{"formula": "Pb₃S₂Se", "sg": "No. 63", "xc": "DFT-PBEsol", "volume per atom [Å3/atom]": 32}
{"formula": "L12 ZrAl3", "sg": "Pm-3m", "case": "at 3 GPa", "measured": "ZrAl3 (I4/mmm) at ambient pressure: volume 17.26 Å³/atom (diffraction)", "xc": "DFT-PBEsol", "volume per atom [Å3/atom]": 16}